Calculations on Ba4Zn in I4/m with PET-OMat-S (machine-learned potential) yield an E_form of -0.06 eV/atom.
With DFT (r2SCAN), we obtain for CsNaNb2O6 in Pm (remark: doubtful) a harmonic average of the effective mass of holes over crystal directions of 1.614 m_e.
With Stillinger-Weber (force field), we obtain for Hg7S2Se2Te3 in R3m a bulk modulus K of 49 GPa.
With M05-2X, we obtain for In2Cu2S3Te in C2 (+2.4% shear strain between [100] and [010]) a computed direct band gap of 3.570 eV.
Calculations on RbCsP2F8 in C2 with TASK yield a computed E_gap of 5.89 eV.
With DFT (r2SCAN), we obtain for Ga2SSe2 in Cc a volume per atom of 24.4 A^3/atom.
Calculations on PtNO2F6 in Cmmm (at 6 GPa) with optPBE-vdW yield a computed E_gap of 0.00 eV.
With DFT (LDA), we obtain for Zn3MgS4 in P3m1 (remark: without LO-TO splitting) a top zone-centre optical mode of 398 cm⁻¹.
With hybrid DFT (HSE06), we obtain for Y6Ge3Se2S in C2/m a density of states within about 0.4 eV of the Fermi energy of 0.163 states/eV per atom.
Calculations on spinel silicon nitride (+4.5% uniaxial strain along [111], other dimensions held) with hybrid DFT (HSE06) yield a computed direct band gap of 4.330 eV. As measured, unstrained Si3N4 (cubic spinel, Fd-3m) has a band gap of 4.8 eV (powder, soft X-ray absorption and emission spectroscopy).
Calculations on Sc3ZnAl2 in P4/mmm (+3% biaxial strain in the (110) plane) with DFT (LDA) yield a volume per atom of 18.7 A^3/atom.
Calculations on Au2RbCsO4 in Amm2 with hybrid DFT (HSE06) yield a computed E_gap of 3.21 eV.
Calculations on CdIn4P4Se in R3m with hybrid DFT (HSE06) yield a computed direct band gap of 1.234 eV.
With r2SCAN+SOC, we obtain for Ti4Cu2SbP5 in Fmm2 an E_form of -0.59 eV/atom.
With PET-MAD-S 1.6 (machine-learned potential), we obtain for Sc2ZnGeN4 in I-4 (remark: without LO-TO splitting) a top zone-centre optical mode of 696 cm⁻¹.
With GAM, we obtain for AlGa3As3Sb in R3m (+3.6% shear strain between [0001] and [1-100]) (remark: doubtful: the pseudopotential, basis or grid may have caused an error) an energy relative to the unstrained structure of 3.842 meV atom⁻¹.